β-Nb2N in P-31m / HSE06 (remark: doubtful: it includes the strain energy of another functional's geometry) / formation energy: -1.06 eV/atom [lab value: formation enthalpy -255.6 kJ/mol, or -0.8832 eV/atom (298.15 K, combustion bomb calorimetry)]
NaSbTe₂ in R3m / OFR2 / formation energy: -0.46 eV/atom